Simulation summary

With r²SCAN+SOC, we obtain for TaNb2C3 in P4/nmm an electronic DOS in a window of about ±0.4 eV centered on the Fermi energy of 0.320 states/eV per atom. With r2SCAN, we obtain for P substituting for O (next to 2 Ru) in Ba3ZrRu2O9 in P63/mmc (1 in 18) an electronic DOS in a window of about ±0.4 eV centered on the Fermi energy of 0.400 states/eV per atom. With MACE-MPA-0 (machine-learned potential), we obtain for CaPtAl in P4/nmm an arithmetic mean of the Voigt and Reuss shear moduli of 28.24 GPa, a Hill-averaged Young's modulus of 73.37 GPa, a C11 of 88.86 GPa, a C12 of 38.75 GPa, a C13 of 50.40 GPa and a C33 of 93.63 GPa. With TM, we obtain for V4GaC3 in P63/mmc an electronic DOS in a window of about ±0.4 eV centered on the Fermi energy of 0.421 states/eV per atom. With HSE06, we obtain for the point defect Lu_Mo in gamma-molybdenum monocarbide (on 1 of 18 sublattice sites) a substitutional energy of 3.23 eV. Calculations on the (010) surface plane of ErSeO3Cl in Pnma (6.9 Å thin film) with PBEsol yield an average nearest-neighbour interatomic distance of 1.952 Å, a slab thickness between the outermost nuclei of 5.987 Å and a shortest interatomic distance of 1.697 Å. With PBEsol+DMFT, we obtain for layered LiMoO2 in R-3m a largest lasting magnetic moment of any d shell in the paramagnetic regime of 0.139 μB and a maximum short-time (τ = 0) d-shell moment of 1.623 μB. Calculations on the point defect Va_S⁰ (next to 4 Cd) in MgCd3S2Se2 in Amm2 (simulation box of 32 atoms) with HSE06 yield an average outward displacement of the defect's nearest neighbors of -0.244 Å and a maximum change in position of a host atom of 0.680 Å. Calculations on a neutral Cu interstitial in Mg4NiCu2 in R-3m (28-atom cell, from the pure elements) with LDA (remark: doubtful: it includes the strain energy of another functional's geometry) yield a formation enthalpy of -0.15 eV. Calculations on the (010) surface plane of TaVGe in Pnma (3.4 Å thin film) with r²SCAN+D3(BJ)-ATM yield an electronic DOS in a window of about ±0.2 eV centered on the Fermi energy of 0.808 states/eV per atom. Calculations on a (10-10) slab of Y3CuAl5 (around 12 Å in thickness, indices relative to the ordered structure's axes, outermost Y exchanged for La) with PBEsol yield an electronic DOS in a window of about ±0.2 eV centered on the Fermi energy of 0.603 states/eV per atom. Calculations on Ba substituting for Cs in Cs2ThBr5I in I4mm (1 in 8) with r2SCAN yield a relative change in volume per atom of 0.683 %. With r2SCAN, we obtain for the point defect Al_Ge (next to 4 Ge and 4 Hf) in HfAgGe2 in P4/nmm (on 1 of 16 sublattice sites) a substitutional energy of -0.03 eV. Calculations on the (100) surface plane of rutile chromium(IV) oxide in P42/mnm (4.4 Å thin film) with vdW-DF-cx yield an electronic DOS in a window of about ±0.2 eV centered on the Fermi energy of 0.346 states/eV per atom, a spin polarization near EF of 99.99 % and a largest single-site spin moment (m_max) of 2.024 μB. With rMS-RPBEl, we obtain for the (010) surface plane of ordered Ge0.75Si0.25 in Pmc21 (20.6 Å slab, dangling bonds saturated with H) a calculated energy band gap of 0.65 eV. With PBEsol, we obtain for Pd6Zn2B in Fm-3m a compression modulus of 181 GPa. Calculations on the point defect Cu_Nb in cubic Laves phase NbCo2 (on 1 of 8 sublattice sites) with r2SCAN yield an electronic DOS in a window of about ±0.4 eV centered on the Fermi energy of 1.030 states/eV per atom, a spin polarization near EF of -14.13 %, a total spin magnetic moment of the cell of 27.14 μB and a largest single-site spin moment (m_max) of 1.820 μB. With B1WC, we obtain for indium(II) telluride-I (remark: doubtful) a calculated largest spacing between adjacent energy levels near the Fermi level of 0.630 eV and a calculated HOMO-LUMO energy gap ΔEHL of 0.630 eV. As measured, InTe (I4/mcm) has a band gap of 0.22 eV (polycrystal, optical absorption). Calculations on the point defect Sn_Ge in ordered Pt2Ge0.5Si0.5 in P4/mmm (on 1 of 4 sublattice sites) with r2SCAN yield an electronic DOS in a window of about ±0.4 eV centered on the Fermi energy of 0.263 states/eV per atom. With SG4, we obtain for the point defect Mo_Nb⁰ in NbMo5 in C2/m (simulation box of 36 atoms) an electronic DOS in a window of about ±0.4 eV centered on the Fermi energy of 0.580 states/eV per atom. With r2SCAN, we obtain for Co2Pt3Ni4 in C2/m an electronic DOS in a window of about ±0.4 eV centered on the Fermi energy of 0.882 states/eV per atom, a spin polarization near EF of -67.00 % and a largest single-site spin moment (m_max) of 2.068 μB. Calculations on Cd3Tl2Sb3 in P-1 with vdW-DF-cx yield a calculated HOMO-LUMO energy gap ΔEHL of 0.000 eV. With HSEsol, we obtain for a two-dimensional crystal of Bi2SSeI2 in Pm (3 ML) a calculated direct band gap of 2.235 eV. With PET-OMat-S (machine-learned potential), we obtain for MoNiGe in Pnma a formation energy per atom of -0.18 eV atom⁻¹. With PBEsol+DMFT, we obtain for L12 FePt3 in Pm-3m (remark: not the ground state) a largest lasting magnetic moment of any d shell in the paramagnetic regime of 2.937 μB and a maximum short-time (τ = 0) d-shell moment of 3.073 μB. With HSE06, we obtain for a neutral Rb vacancy in Rb2CaMgSb2 in P-4m2 (24-atom cell) (remark: doubtful: the moment doesn't fit the electron count, so bands are partly filled on this k-mesh) a calculated largest spacing between adjacent energy levels near the Fermi level of 1.722 eV, a calculated HOMO-LUMO energy gap ΔEHL of 0.000 eV, a total spin magnetic moment of the cell of 0.511 μB and a largest single-site spin moment (m_max) of 0.053 μB. Calculations on SrCaZnAs2 in Cmc21 with PBEsol yield a lowest zone-centre optic mode frequency (negative when imaginary) of 77.46 cm^-1. With PBEsol, we obtain for KVCl6 in F-43m a compression modulus of 9 GPa. With PBEsol+SOC, we obtain for Bi substituting for Ag in AgAlS2 in P3m1 (1 in 9) a total spin magnetic moment of the cell of 0.001 μB and a largest single-site spin moment (m_max) of 0.000 μB. Calculations on the (001) surface plane of Ag6Al in I4/mmm (13.5 Å thin film) with r2SCAN yield a surface formation energy of 0.98 J m⁻². With HSE06, we obtain for Zr2AuZn in P4/mmm an electronic DOS in a window of about ±0.2 eV centered on the Fermi energy of 0.656 states/eV per atom and a mean carrier speed at the Fermi energy of 4.700 10⁵ m/s. With r2SCAN, we obtain for the (100) surface plane of AgAl3 in P4/nmm (12.9 Å thin film) an average nearest-neighbour interatomic distance of 2.763 Å, a slab thickness between the outermost nuclei of 11.35 Å and a shortest interatomic distance of 2.706 Å.